Pu(TeO3)2 (P21/c): calculated and measured properties

### Volume
| source | value | notes |
|---|---|---|
| r²SCAN | 15.3 Å³/atom | calculated |
| r²SCAN+U | 15.31 Å³/atom | calculated |
| lab | 14.92 Å³/atom | diffraction |